In experiments on unstrained KO (Cmce), the volume is 19.10 Å³/atom (diffraction).
Task: estimate the DFT (PBEsol) result for KO (Cmce, #64) (uniaxial [100] strain of +0.75%).
Answer: volume 19 Å^3/atom

Q: What does SevenNet-0 (machine-learned potential) give for AlIn6Sb7 (R3m, #160)?
A: The incompressibility is 39 GPa.

Q: What does HSE06+D3 give for ZrS2 (P63mc) (+1% biaxial strain in the (0001) plane, other dimensions held) (remark: doubtful: differences from other cells or methods may come from unequal k-meshes, smearings or other settings)?
A: The electron band mass is 0.77 mₑ.

Q: What does DFT (PBEsol) give for CuCdGe2As4 (I-4) (-2.4% biaxial strain in the (001) plane)?
A: The strain energy Es is 6.195 meV/atom and the average in-plane stress (tensile positive) is -1.881 GPa.

Task: estimate the r2SCAN+rVV10 result for TcCl6 (P-31m, #162).
Answer: cell parameter a 5.877 Å, cell parameter along the c axis 5.338 Å, crystallographic density Dx 3.230 g cm⁻³ and mean nearest-neighbor separation 2.282 Å

Task: estimate the PBEsol+DMFT result for SnNi6Ca2C (R-3m, #166).
Answer: largest long-lived d-shell local moment in the paramagnetic state 0.071 Bohr magnetons, highest instantaneous on-site magnetic moment of the d electrons 0.982 Bohr magnetons and quasiparticle mass renormalization 1.338

Q: What does SevenNet-0 (machine-learned potential) give for Zr2PdSi2 (C2/m)?
A: The E_f is -0.9 eV per atom.

Q: What does HISS give for Tl2Ca6O (Fm-3m, #225) (remark: without LO-TO splitting)?
A: The highest-frequency Γ mode without LO–TO splitting is 296 1/cm.

Q: What does MACE-MPA-0 (machine-learned potential) give for Hg3CdZnS2Te3 (Pm, #6) (-0.5% biaxial strain parallel to (001))?
A: The strain energy Es is 0.366 meV/atom and the average in-plane stress (tensile positive) is -0.377 GPa.

Q: What does HSE06 hybrid DFT give for Co2UGe2 (I4/mmm, #139) (+1.6% biaxial strain parallel to (001)) (remark: doubtful)?
A: The strain energy Es is 3.757 meV/atom and the average in-plane stress (tensile positive) is 2.530 GPa.

Q: What does MACE-MPA-0 (machine-learned potential) give for Ti2VPt (Ama2)?
A: The volume is 15 Å^3/atom.

Q: What does DFT (PBEsol) give for CoScC (P42/mmc, #131) (antiferromagnetic order between adjacent (110) planes)?
A: The density of states N(E) averaged over approximately EF ± 0.4 eV is 0.639 states/eV per atom and the energy relative to the ferromagnetically initialized state is 5.43 meV per Co atom.

Task: estimate the r2SCAN meta-GGA result for FeGeAl (I4mm, #107).
Answer: E_f -0.1 eV per atom

Q: What does HSE03 give for C2CuN2Se2 (C2/m) (at 0.5 GPa) (remark: doubtful)?
A: The highest spin moment of any atom is 0.374 Bohr magnetons.

Task: estimate the r2SCAN+rVV10 result for NiSr2O3I (P4/nmm, #129).
Answer: density of states N(E) averaged over approximately EF ± 0.4 eV 0.408 states/eV per atom, spin polarization near the Fermi level 33.30 % and highest spin moment of any atom 0.973 Bohr magnetons

Task: estimate the r2SCAN meta-GGA result for LaSO (Cmce, #64).
Answer: E_f -3.0 eV per atom

Q: What does DFT-LDA give for Ag8TaZr (C2/m, #12)?
A: The density of states N(E) averaged over approximately EF ± 0.2 eV is 0.442 states/eV per atom.

Q: What does HSEsol give for La2FeRhO6 (R-3)?
A: The net magnetic moment μ is 0.5 Bohr magnetons per atom.

Q: What does DFT (PBEsol) give for Al2NiV2B2 (Cmmm, #65) (-2% biaxial strain parallel to (001))?
A: The density of states N(E) averaged over approximately EF ± 0.2 eV is 0.594 states/eV per atom, the strain energy Es is 10.35 meV/atom and the average in-plane stress (tensile positive) is -7.968 GPa.

Task: estimate the HSE06 hybrid DFT result for Ga2Al6Mn (P-62m, #189).
Answer: theoretical band-gap energy 0.0 eV

Q: What does DFT (PBEsol) give for GaTa4GeC2 (P-6m2, #187)?
A: The E_f is -0.6 eV per atom.

Task: estimate the DFT (PBEsol) result for PdPtFe3Mn (Pmm2, #25) (remark: doubtful).
Answer: net magnetic moment μ 0.9 Bohr magnetons per atom

Q: What does r2SCAN meta-GGA give for ScY2LaP4 (Imma, #74) (-2.25% biaxial strain parallel to (001))?
A: The cell parameter a is 7.898 Å, the lattice constant b is 11.16 Å, the cell parameter along the c axis is 8.196 Å, the crystallographic density Dx is 4.466 g cm⁻³, the mean nearest-neighbor separation is 2.777 Å and the shortest center-to-vertex distance in the Sc coordination polyhedron is 2.790 Å.

Measurements on N2 (Pa-3) find an optical gap of 8.5 eV (film, 6 K, VUV absorption).
Q: What does HSE06+D3(BJ) give for α-N (Pa-3, #205) (+1.5% [001]/[110] shear strain)?
A: The theoretical minimum direct band gap is 9.451 eV.

Q: What does PET-MAD-S 1.6 (machine-learned potential) give for Sc4Ga2N3P3 (P3m1, #156)?
A: The frequency of the lowest Γ-point optical mode (negative values denote imaginary frequencies) is -34.95 1/cm.

Q: What does r2SCAN+D3(BJ) give for PtVS2Se2 (Pm, #6)?
A: The net magnetic moment μ is 0.2 Bohr magnetons per atom.

Q: What does r2SCAN meta-GGA give for NaLiZnTe2 (P3m1) (+1.5% biaxial strain in the (0001) plane)?
A: The electron band mass is 0.14 mₑ.

Task: estimate the HSE06 hybrid DFT result for CdCrO6I (P312, #149).
Answer: highest spin moment of any atom 2.839 Bohr magnetons

Q: What does rSCAN give for body-centered cubic Ag (at p = 2.5 GPa)?
A: The density of states N(E) averaged over approximately EF ± 0.2 eV is 0.269 states/eV per atom and the mean magnitude of the group velocity on the Fermi surface is 14.39 10⁵ m/s.

Q: What does PET-OMat-S (machine-learned potential) give for CeRu2CP (Cmcm) (+1.5% biaxial strain in the (001) plane)?
A: The volume is 15 Å^3/atom.

Task: estimate the r2SCAN-L result for In3RhCa4 (Pmm2, #25).
Answer: density of states N(E) averaged over approximately EF ± 0.2 eV 0.516 states/eV per atom

Task: estimate the vdW-DF2 result for NiFeCaSi2 (I-4m2, #119).
Answer: density of states N(E) averaged over approximately EF ± 0.4 eV 0.575 states/eV per atom